Calculated properties

O'3-NaNiO2 in C2/m; PBE+U; volume: 10.5 Å^3/atom [measured: volume = 9.98 Å³/atom (diffraction)]
AlOCl in Pmmn; MS2; formation energy: -2.50 eV atom⁻¹ [measured: formation enthalpy = -794.8 kJ/mol (powder, 298 K, solution calorimetry)]
cubic Laves phase NbCo2; RPBE; Nb spin moment: 0.05 μ_B; Co spin moment: 0.38 μ_B
Eu3In2P4 in Pnnm; GGA-PBE; formation energy: -0.89 eV atom⁻¹
CsCl-type CsI; rVV10; unit cell dimension a: 4.545 Å [measured: a = 4.56 Å (CsCl type)]
tetragonal TlSe in I4/mcm; r2SCANh; calculated direct gap E_g^dir: 1.42 eV [measured: smallest direct gap = 1.05 eV (along c, polarised optical measurement)]
eitelite Na2Mg(CO3)2; revPBE; volume: 11.4 Å^3/atom [measured: volume = 10.54 Å³/atom (diffraction)]
D03 Fe3Ga; optB88-vdW; unit cell dimension a: 5.740 Å [measured: a = 5.812 Å]
LiI in Fm-3m; AM05; G (polycrystalline average): 13.1 GPa; isotropic Young's modulus: 32.0 GPa; orientation-averaged Poisson's ratio: 0.221; single-crystal elastic constant C11: 34.7 GPa; single-crystal elastic constant C12: 11.4 GPa; single-crystal elastic constant C13: 11.4 GPa [measured: shear modulus = 10.89 GPa (rock salt, single crystal, 295 K, Hill average of single-crystal constants, ultrasonic pulse), Young's modulus = 27.45 GPa (NaCl structure, polycrystal, 298 K, Voigt-Reuss-Hill average of single-crystal constants, from single-crystal elastic constants), Poisson's ratio = 0.261 (rock salt, single crystal, 295 K, Hill average of single-crystal constants, ultrasonic pulse), C11 = 29.22 GPa (295 K, adiabatic constant), C12 = 14 GPa (rock salt, single crystal)]
β-MnS in F-43m; rVV10; ω_TO(Γ): 288 cm^-1
zinc-blende InAs in F-43m; r2SCANh; single-crystal elastic constant C33: 87.7 GPa; single-crystal elastic constant C44: 40.0 GPa; single-crystal elastic constant C66: 40.0 GPa [measured: C44 = 39.6 GPa (single crystal, 298 K, adiabatic)]
orthorhombic Ru2Si3; BEEF-vdW, with its ensemble's spread; formation energy: -0.58 eV atom⁻¹
Pb2V2O5(SeO3)2 in P-1; SCAN; formation energy: -1.70 eV atom⁻¹
K3B6O10Cl in R3m; r2SCAN+D3; calculated direct gap E_g^dir: 6.15 eV
Heusler Ni2MnSn; vdW-DF-cx; total magnetic moment per atom: 1.01 μB/atom [measured: saturation moment per atom = 1.05 μB (L21, spontaneous magnetisation at 4.2 or 5 K)]
TiOBr in Pmmn; r2SCAN+U+rVV10; calculated direct gap E_g^dir: 1.41 eV [measured: band gap = 2.0 eV (single crystal, transmittance edge)]
MnWO4 in P2/c; LDA; G (polycrystalline average): 71.2 GPa; isotropic Young's modulus: 184 GPa; orientation-averaged Poisson's ratio: 0.294; single-crystal elastic constant C11: 206 GPa; single-crystal elastic constant C12: 102 GPa; single-crystal elastic constant C13: 111 GPa
CeRu4Sb12 in Im-3; BLYP; Ce spin moment: 0.82 μ_B
alamosite (PbSiO3); r2SCAN+D3; formation energy: -2.39 eV atom⁻¹ [measured: formation enthalpy = -273.83 kcal/mol (alamosite)]
CsCl-type YMg; LDA; formation energy: -0.11 eV atom⁻¹ [measured: formation enthalpy = -25.3 kJ/mol, or -0.131 eV per atom (by calorimetry)]
Na3MoO4Cl in P4/nmm; vdW-DF-cx; formation energy: -2.09 eV atom⁻¹
rock-salt RbI in Fm-3m; optB86b-vdW; K_0: 12 GPa [measured: bulk modulus = 10.6 GPa (rocksalt, 293 K)]
garnet-type Co3Al2Si3O12; optB88-vdW; volume: 9.5 Å^3/atom [measured: volume = 9.41 Å³/atom (diffraction)]
Cd4P2I3 in Pbca; BLYP; unit cell dimension a: 13.140 Å; unit-cell parameter b: 13.584 Å; cell parameter along the c axis: 13.279 Å [measured: a = 12.654, b = 12.89, c = 12.725 Å (diffraction, on the paper's own axes)]
orthorhombic SmCrO3; rev-vdW-DF2 (remark: 4f moments left out); Cr spin moment: 2.23 μ_B
wakefieldite-(Nd) (NdVO4); GGA-PBEsol (remark: without LO-TO splitting); ω_max(Γ): 884 cm^-1 [measured: highest zone-centre phonon = 871 cm⁻¹ (Raman)]
cubic SrTiO3 in Pm-3m; GGA-PBE; electronic dielectric constant: 6.29 [measured: electronic permittivity = 6.1 (from refractive index squared)]
L21 Ni2ZrAl; rVV10; volume: 14.6 Å^3/atom
YMnO3 in P63cm; rVV10 (remark: in its own antiferromagnetic order); total magnetic moment per atom: 0.00 μB/atom [measured: YMnO3 (hexagonal, P63cm): saturation moment per atom = 0.04 μB (in a saturating field, average per Mn over oxygen-deficient strained film on Al2O3 with coexisting ferromagnetic and antiferromagnetic regions, SQUID magnetometry)]
zircon-type BiVO4; GGA-PBEsol; G (polycrystalline average): 36.8 GPa; isotropic Young's modulus: 100 GPa; orientation-averaged Poisson's ratio: 0.362; single-crystal elastic constant C11: 198 GPa; single-crystal elastic constant C12: 44.7 GPa; single-crystal elastic constant C13: 89.0 GPa
half-Heusler ZrNiSn in F-43m; LDA; G (polycrystalline average): 83.8 GPa; isotropic Young's modulus: 211 GPa; orientation-averaged Poisson's ratio: 0.257; single-crystal elastic constant C11: 276 GPa; single-crystal elastic constant C12: 79.2 GPa; single-crystal elastic constant C13: 79.2 GPa [measured: shear modulus = 85 GPa (half-Heusler, isotropic polycrystal, printed as c44, RUS), Young's modulus = 241.1 GPa (half-Heusler, polycrystal, hot-pressed, nanoindentation), Poisson's ratio = 0.249 (half-Heusler, polycrystal, hot-pressed)]
rock salt YbSe in Fm-3m; r²SCAN; volume: 24.7 Å^3/atom [measured: volume = 26.09 Å³/atom (diffraction)]